[r2SCAN+D3(BJ)-ATM] K₂CaSnS₄ (P2/m): mean electron mass = 0.28 electron masses
[PBEsol] InBiS₂ (C2/m), at 8 gigapascals: volume = 21.8 Å³ per atom
[PET-OMAD-S (machine-learned potential)] NaYW₂O₈ (I4̄): volume = 12.5 Å³ per atom
[Hartree-Fock+SOC] rock-salt SnSe (Fm3̄m), -3% uniaxial deformation along [111]: volume = 30.9 Å³ per atom [measured: unstrained SnSe (Fm-3m): volume = 27.27 Å³/atom (diffraction)]
[rVV10] V₂AlC (R3̄m): energy of formation = -0.41 eV per atom [measured: V2AlC (P63/mmc): formation enthalpy = -188.3 kJ/mol, or -0.4879 eV/atom (298 K, from measured equilibrium temperature)]
[Stillinger-Weber (force field)] Zn₅Se₃STe (Cm): volume = 23.4 Å³ per atom
[r2SCAN+D3(BJ)] Sn₄ZrS₉Te (P3m1) (remark: without LO-TO splitting): top optical phonon = 355 cm⁻¹
[PBEsol] Y₄Zr₄Pb₃Sb (I4mm) (remark: doubtful): energy of mixing from YZrPb and YZrSb in the P4/nmm structure = 0.481 meV/atom
[BLYP] ScRhZn4 (F-43m), +1.2% uniaxial strain along [001]: energy relative to the unstrained cell = 1.426 meV/atom, uniaxial stress, positive in tension = 2.448 GPa
[AK13] ZrSi₃C₄ (P4̄m2): mean electronic relative permittivity = 8.730, long-wavelength refractive index (mean over directions) = 2.955
[WC] K₂BaMoWO₈ (R3m): volume = 16.8 Å³ per atom
[r2SCAN] BeZnSe₂ (Pna2₁): energy of formation = -0.88 eV per atom
[PET-MAD-S 1.6 (machine-learned potential)] alpha-Ti, (101̄0)-plane biaxial strain: +1.2%: volume = 17.7 Å³ per atom [measured: unstrained Ti (P63/mmc): volume = 17.66 Å³/atom (diffraction)]
[SCAN0] Ga₂NAs (P4̄m2): calculated smallest direct gap = 1.408 eV
[r2SCAN+rVV10] NbVNi₂ (Imma): energy of formation = -0.11 eV per atom
[CAM-B3LYP+SOC] Al₄PAsSb₂ (R3m): elastic Debye temperature = 384.8 K
[HSE06+D3(BJ)] AlPGeS (P3m1): volume = 20.9 Å³ per atom
[HSE06] LaAuAl (C2/m): density of states within about 0.2 eV of the Fermi level = 0.480 states/eV per atom
[RPA@r2SCAN] AlPSnS (P3m1): energy of formation = -0.56 eV per atom
[r2SCAN-L] ScAgSSe (R3m): mean electron mass = 0.76 electron masses
[PBEsol] MgSiAs₂ (Pna2₁): energy of formation = -0.29 eV per atom
[HSE06] Be₂HgZnS₄ (Cm): volume = 18.3 Å³ per atom
[DD-PBE0] Mg₂Cd₂S₃Se (P3m1): calculated band gap = 2.78 eV
[LDA] Li4SSe (P4/mmm): calculated band gap = 2.73 eV